First-principles data

- cubic Ag1 Al3 (Pm-3m): EAM (force field) compression modulus 96 GPa
- In3GaP4 (P-4m2), under +1.6% of biaxial strain in the (001) plane (on the ordered crystal's own axes): DFT-LDA computed widest DOS gap near the Fermi level E<sub>F</sub> 0.276 eV, computed E<sub>gap</sub> (HOMO-LUMO) 0.276 eV [measured: In0.75Ga0.25P (P63mc): band gap 1.6 eV (nanostructure, 10 K, photoluminescence assigned to band-to-band emission)]